Simulation summary

Q: What does LDA give for cubic zinc sulfide (remark: without LO-TO splitting)?
A: The highest optical phonon frequency at Γ is 291 1/cm.
In experiments on ZnS (F-43m), the highest zone-centre phonon is 277 cm⁻¹ (Raman scattering at room temperature).